Computed values

Formula; Space group; Case; Functional; Remark; Result; expt.
Sc₃TaO; Pm3̄m, no. 221; -; MACE-MPA-0 (machine-learned potential); -; E_f -1.06 eV/atom; -
rock-salt SrO; Fm-3m; +0.75% uniaxial strain along [001]; r²SCAN; -; calculated VBM–CBM gap 3.73 eV; unstrained SrO (Fm-3m): band gap = 5.8 eV
MnFe2Ni; I4/mmm; -; GGA-PBEsol; doubtful; bulk modulus B_0 196 GPa; -
SrW₂O₆; C2/m, no. 12; (001) biaxial strain, ε = -1.5%; r²SCAN; without LO-TO splitting; highest Γ-point phonon frequency 785 cm-1; -
CsCl; P6₃/mmc, no. 194; -; mBEEF; -; average volume per atom 44.2 Å3/atom; CsCl (Pm-3m): volume = 34.84 Å³/atom (diffraction)
Li₂MnSnSe₄; I4̄, no. 82; (001) biaxial strain, ε = -1.5%; TASK; -; net spin moment 0.00 Bohr magnetons per atom; -
CdHg₃ZnS₅; R3m, no. 160; -; GGA-PBEsol; without LO-TO splitting; highest Γ-point phonon frequency 317 cm-1; -
ZnYScAl; F4̄3m, no. 216; -; SevenNet-0 (machine-learned potential); -; "modulus of rigidity (Hill average) 17.43 GPa; modulus of elasticity (Hill average) 48.17 GPa; elastic stiffness c11 81.50 GPa; elastic stiffness c12 60.90 GPa; elastic stiffness c44 24.81 GPa; isotropic Poisson ratio (VRH) 0.382"; -
RbPbSbBr6; P312; -; PET-MAD-S 1.6 (machine-learned potential); -; "modulus of rigidity (Hill average) 3.31 GPa; modulus of elasticity (Hill average) 8.99 GPa; elastic stiffness c11 20.26 GPa; elastic stiffness c12 14.85 GPa; elastic stiffness c13 8.19 GPa; elastic stiffness c33 9.07 GPa"; -
In₂Ga₃P₃Bi₂; R3m, no. 160; -; rMS-RPBEl; -; electronic density of states near the Fermi level (within about 0.2 eV) 0.144 states/eV per atom; -
CsLuS₂O₈; P3̄m1, no. 164; -; GGA-PBEsol; -; average volume per atom 18.0 Å3/atom; -
SrTeF₆; Fm3̄m, no. 225; -; DD-r2SCANH; -; calculated VBM–CBM gap 8.42 eV; -
SnHfSiGeO₇; P1, no. 1; -; GGA-PBEsol; -; "hole effective mass m_h* harmonically averaged over directions 1.885 m₀; modulus of rigidity (Hill average) 55.63 GPa; modulus of elasticity (Hill average) 141.6 GPa; Γ-point frequency of the computational cell's topmost phonon branch 918.3 cm-1; isotropic Poisson ratio (VRH) 0.273; polycrystalline longitudinal sound velocity 5.510 km/s"; -
ZrTaNb2N4; P4mm; -; OFR2; -; electronic density of states near the Fermi level (within about 0.2 eV) 0.430 states/eV per atom; -
CdSn₂Se₂Te; P3m1, no. 156; (0001) biaxial strain, ε = +3%; GGA-PBEsol; -; average volume per atom 27.1 Å3/atom; -
NaRhTe₂; R3̄m, no. 166; -; DFT-LDA; -; average volume per atom 24.4 Å3/atom; -
BaCa₃Zn₄Ge₄; C2/m, no. 12; -0.8% [001] uniaxial strain; r²SCAN; -; "d_max from Ca to its first coordination shell 3.411 angstrom; average transverse strain 0.173 %"; -
Ba2Bi2O5; Ima2; -; GGA-PBEsol; -; frequency of the lowest Γ-point optical mode (negative values denote imaginary frequencies) -62.23 cm-1; -
Gd₆Ga₂CO; Fm3̄m, no. 225; -; HSE; -; "electronic density of states near the Fermi level (within about 0.4 eV) 0.256 states/eV per atom; spin polarisation in the vicinity of the Fermi level 32.14 %; maximum spin magnetic moment on a single atom 7.090 Bohr magnetons"; -
LiSrAs; P4/nmm, no. 129; -; RPA@r2SCAN; -; E_f -1.18 eV/atom; -
AlGaSb₂O₈; P2, no. 3; -; RS-DDH; -; calculated VBM–CBM gap 4.46 eV; -
Y₆InBiO₂; Fm3̄m, no. 225; ε = +1% along [110], all other strain components zero; SCAN; -; electronic density of states near the Fermi level (within about 0.2 eV) 0.905 states/eV per atom; -
Cs₂ZnCl₄; I4/mmm, no. 139; -; GGA-PBEsol; -; calculated direct band gap 3.657 eV; -
Au2HgGeTe4; I-42m; -; r2SCAN+D3(BJ); doubtful: it includes the strain energy of another functional's geometry; E_f -0.04 eV/atom; -